Q: What does r²SCAN give for trigonal SrRuTeO<sub>6</sub> in P312 (ε<sub>biax</sub> = -0.75% in the (0001) plane)?
A: The mean atomic volume is 14.1 Å^3/atom.

Q: What does HSE06 give for cubic cadmium lead sulfide Cd<sub>3</sub>PbS<sub>4</sub> in Pm-3m?
A: The mean atomic volume is 21.9 Å^3/atom.

Task: estimate the r2SCAN+rVV10 result for Al₂Cu₂PtRu in Fmm2, No. 42.
Answer: mean atomic volume 13.8 Å^3/atom

Task: estimate the r2SCAN+D3(BJ) result for monoclinic In<sub>2</sub>Ga<sub>4</sub>SeS<sub>5</sub> in Cm.
Answer: mean atomic volume 23.7 Å^3/atom

Q: What does WC give for tetragonal calcium silver antimonide CaAg<sub>6</sub>Sb<sub>2</sub> in P4/mmm?
A: The mean atomic volume is 21.2 Å^3/atom.

Q: What does PBEsol give for orthorhombic intermetallic AlNb<sub>3</sub> in Immm?
A: The mean atomic volume is 17.2 Å^3/atom.

Task: estimate the CHGNet 0.3.0 (machine-learned potential) result for alpha-AgGaO<sub>2</sub> in R-3m (ε_[0001] = +0.8%, uniaxial).
Answer: mean atomic volume 12.6 Å^3/atom
Experimentally, unstrained AgGaO2 (Pna21) has a volume of 13.59 Å³/atom (293 K, diffraction).

Task: estimate the r²SCAN result for rhombohedral iridium lead boride Ir<sub>3</sub>PbB in R-3m.
Answer: mean atomic volume 15.0 Å^3/atom

Task: estimate the HSE06 result for tetragonal SrHfO3 in I4/mcm (-0.75% uniaxial strain along [110]).
Answer: mean atomic volume 13.5 Å^3/atom

Q: What does LDA give for FePd2Au in R-3m?
A: The mean atomic volume is 14.2 Å^3/atom.

Q: What does PBEsol give for B2 CoAl?
A: The mean atomic volume is 11.2 Å^3/atom.

Task: estimate the SevenNet-l3i5 (machine-learned potential) result for trigonal lanthanum silver antimonide LaAg<sub>3</sub>Sb<sub>2</sub> in P-3m1.
Answer: mean atomic volume 24.4 Å^3/atom

Q: What does r²SCAN give for orthorhombic TiNiSi?
A: The mean atomic volume is 13.0 Å^3/atom.
As measured, it has a volume of 13.19 Å³/atom (diffraction).

Task: estimate the r²SCAN result for RbPbP in P63mc.
Answer: mean atomic volume 33.5 Å^3/atom

Task: estimate the HSE06 result for tetragonal intermetallic Ag<sub>8</sub>Ni in I4/mmm.
Answer: mean atomic volume 16.9 Å^3/atom

Task: estimate the PBEsol result for rhombohedral iridium oxide IrO<sub>3</sub> in R-3c.
Answer: mean atomic volume 10.6 Å^3/atom